[MACE-MPA-0 (machine-learned potential)] RbK2ReO4 (I-4): average volume per atom = 20.3 Å3/atom
[DFT-PBEsol] Co2 Si2 W1 (I4/mmm, no. 139): average volume per atom = 12.1 Å3/atom
[DFT-PBEsol] Nb8 Pt1 (Fmmm, no. 69): average volume per atom = 17.1 Å3/atom
[PET-MAD-S 1.6 (machine-learned potential)] Ba2SnPb3Te6 (Cm): average volume per atom = 37.3 Å3/atom
[DFT-r2SCAN] S2 Y1 (P2₁/c, no. 14): average volume per atom = 20.2 Å3/atom
[SevenNet-l3i5 (machine-learned potential)] F6 Li2 Te1 (P312, no. 149): average volume per atom = 12.8 Å3/atom
[DFT-PBEsol] Hf3 Ru1 S1 Zr3 (P1, no. 1): average volume per atom = 19.9 Å3/atom
[DFT-PBEsol] I1 K1 O3 (P2₁/m, no. 11): average volume per atom = 18.9 Å3/atom; vs expt.: I1 K1 O3 (P1): volume 17.76 Å³/atom (diffraction)
[DFT-PBEsol] Fe6 Ga1 (R3̄m, no. 166): average volume per atom = 11.2 Å3/atom
[SevenNet-l3i5 (machine-learned potential)] Au2 Ni3 Pd1 Zn2 (Fmmm, no. 69): average volume per atom = 14.1 Å3/atom
[rev-vdW-DF2] Bi2 Sb4 Se9 (P1̄, no. 2): average volume per atom = 27.8 Å3/atom
[DFT-r2SCAN] Mo1 Pt4 W1 (P4/mmm, no. 123): average volume per atom = 15.3 Å3/atom
[PET-OMAD-S (machine-learned potential)] Au1 Ir1 Ti4 (P4/mmm, no. 123) (remark: doubtful: it relaxed to a cell whose proportions differ from the given one's by over 8%): average volume per atom = 15.7 Å3/atom
[PET-MAD-S 1.6 (machine-learned potential)] Ga2 Ti1 (I4₁/amd, no. 141): average volume per atom = 15.4 Å3/atom
[PET-OMAD-S (machine-learned potential)] N3 Ti2 Zr2 (C2/m, no. 12): average volume per atom = 12.1 Å3/atom
[r2SCAN+D3(BJ)-ATM] C1 N2 Ti6 (P4₂/mnm, no. 136): average volume per atom = 12.4 Å3/atom
[mBEEF] Ag2 F8 Ti1 (P3̄m1, no. 164): average volume per atom = 14.2 Å3/atom
[PET-OMat-S (machine-learned potential)] Ag12SnSb3 (Fmm2): average volume per atom = 19.7 Å3/atom
[MACE-MPA-0 (machine-learned potential)] Ta5Co (C2/m): average volume per atom = 16.9 Å3/atom
[DFT-r2SCAN] FeCo2Ni2 (R-3m): average volume per atom = 10.8 Å3/atom
[DFT-r2SCAN] Ba1 Bi1 F1 Mg1 (P4/nmm, no. 129): average volume per atom = 26.9 Å3/atom
[DFT-HSE06] As1 La1 Pd1 (Cmcm, no. 63): average volume per atom = 22.3 Å3/atom
[DFT-r2SCAN] Al3 Ir4 Sn3 (P2/m, no. 10): average volume per atom = 17.5 Å3/atom
[DFT-PBEsol] P2 Pr1 Ru2 (I4/mmm, no. 139): average volume per atom = 15.6 Å3/atom
[DFT-HSE06] Y9Al3SO2 (P-3m1): average volume per atom = 22.7 Å3/atom
[DFT-PBEsol] Co6 Ru1 Zn1 (P4/mmm, no. 123): average volume per atom = 10.9 Å3/atom
[SOGGA11] Sc2AsSb (C2/m): average volume per atom = 23.6 Å3/atom
[PET-OMat-S (machine-learned potential)] Ru4AuAl5 (P4/mmm): average volume per atom = 14.1 Å3/atom
[DFT-PBEsol] VTiSi4 (F222): average volume per atom = 13.2 Å3/atom
[DFT-r2SCAN] Al3 Cr4 Fe8 Ga1 (P4̄3m, no. 215): average volume per atom = 12.6 Å3/atom
[SevenNet-0 (machine-learned potential)] Co5NiIn2 (I4/mmm): average volume per atom = 13.1 Å3/atom
[DFT-PBEsol] Ag1 Ba3 Cu2 In3 Mg6 (Fmm2, no. 42): average volume per atom = 26.3 Å3/atom